Simulation summary

compound & symmetry & system & functional & remark & average volume per atom [A^3/atom] & observed \\
\hline
wurtzite GaN & P6$_3$mc & +2.4% biaxial strain in the (10-10) plane & PBE & - & 12.2 & unstrained GaN (P63mc): volume = 11.52 Å³/atom (diffraction) \\
AuSn2Sb2 & C222 & - & PET-OMat-S (machine-learned potential) & - & 26.8 & - \\
orthorhombic Ni-Al compound NiAl & Pnma & - & PW91 & - & 12.3 & NiAl (Pm-3m): volume = 11.96 Å³/atom (diffraction) \\
tetragonal titanium tantalum silicide (TiTaSi$_2$) & P4/mmm & - & PET-OMat-S (machine-learned potential) & - & 16.8 & - \\
rock-salt CuO & - & at 4 GPa & PBE & - & 9.4 & CuO (C2/c) at ambient pressure: volume = 10.13 Å³/atom (diffraction) \\
orthorhombic Mn-Fe-Pd-Ni compound Mn$_3$FePd$_3$Ni & Imm2 & - & PET-OMat-S (machine-learned potential) & not the ground state & 14.1 & - \\
monoclinic scandium indium nitride (Sc$_3$InN$_4$) & C2/m & - & r²SCAN & - & 11.8 & - \\
merenskyite (PdTe$_2$) & - & - & PBE & - & 25.1 & volume = 23.90 Å³/atom (113 K, diffraction) \\
hexagonal La-Pt-In compound LaPtIn & P$\bar{6}$2m & - & r²SCAN+SOC & - & 23.9 & - \\
monoclinic sodium vanadium oxide (NaVO$_2$) & C2/m & - & r²SCAN+rVV10 & - & 10.1 & - \\
trigonal Pt-Co-Al compound Pt$_4$CoAl$_3$ & P3m1 & - & MACE-MPA-0 (machine-learned potential) & - & 14.6 & - \\
MgSnO2 & P4mm & - & r²SCAN+rVV10 & - & 17.3 & - \\
orthorhombic barium lead ruthenium oxide (BaPbRu$_2$O$_6$) & Imm2 & - & LDA & - & 12.0 & - \\
rhombohedral NbSbI & R3m & - & PBE+D3(BJ) & - & 26.4 & - \\
cubic sodium antimonide (NaSb) & Fd$\bar{3}$m & - & PBEsol & - & 27.4 & NaSb (P21/c): volume = 29.80 Å³/atom (diffraction) \\
tetragonal Hf$_2$GeSiTe$_2$ & P$\bar{4}$m2 & +3% biaxial strain in the (001) plane & r²SCAN & doubtful: it relaxed to a cell whose proportions differ from the given one's by over 8% & 23.7 & - \\
rhombohedral AgNO$_3$ & R3c & +2% uniaxial strain along [0001] & MACE-MPA-0+D3(BJ) (machine-learned potential) & doubtful: it relaxed to a cell whose proportions differ from the given one's by over 8% & 13.1 & unstrained AgNO3 (Pbca): volume = 12.97 Å³/atom (diffraction) \\
rhombohedral nickel magnesium titanium oxide (NiMgTi$_2$O$_6$) & R3 & - & rigid-ion Morse (force field) & - & 10.5 & - \\
cubic barium strontium vanadium oxide (BaSrV$_2$O$_6$) & Fm$\bar{3}$m & - & PET-OMat-S (machine-learned potential) & - & 12.4 & - \\
Ba2LaNbO6 & P4/mmm & - & MACE-MPA-0 (machine-learned potential) & - & 17.1 & Ba2LaNbO6 (C2/m): volume = 15.61 Å³/atom (300 K, diffraction) \\
B1 FeO & - & +0.5% biaxial strain in the (001) plane & SevenNet-0 (machine-learned potential) & - & 10.5 & unstrained FeO (Fm-3m): volume = 10.12 Å³/atom (298 K, diffraction) \\
Mg3InGaO6 & R3m & -1.5% uniaxial strain along [0001] & PBEsol & - & 11.7 & - \\
zinc-blende SiGe & - & at 3 GPa & PBEsol & - & 20.7 & - \\
tetragonal yttrium scandium aluminum nitride (YScAlN$_3$) & I4mm & - & PBEsol & - & 11.7 & - \\